First-principles data

| Crystal | Space group | Functional | Remark | Result | lab value |
|---|---|---|---|---|---|
| Cu4SiCO6 | C2 | RPBE | - | volume 15 Å³/atom | - |
| antifluorite Mg2Sn | Fm-3m | PET-OMat-S (machine-learned potential) | without LO-TO splitting | highest zone-center phonon frequency 205 cm-1 | highest zone-centre phonon 221 cm⁻¹ (antifluorite, ceramic, 300 K, Raman spectroscopy) |